SnS (stannous sulfide) in I4/m, (100) surface plane, slab thickness = 11.1 Å; LAK; E_vac − E_VBM: 5.28 eV; vs lab value: SnS (Pnma): ionisation energy = 4.71 eV (single crystal, (100) face, XPS valence band edge and secondary electron cutoff)
Ag3Pt in Pm-3m, Lu substituting for Pt, sublattice concentration 1/8; r2SCAN; R(589 nm): 65.73 %; refractive index n (λ = 589 nm): 1.789; absorption index k at 589 nm: 3.620; refractive index n (λ = 193 nm): 1.149; absorption index k at 193 nm: 1.374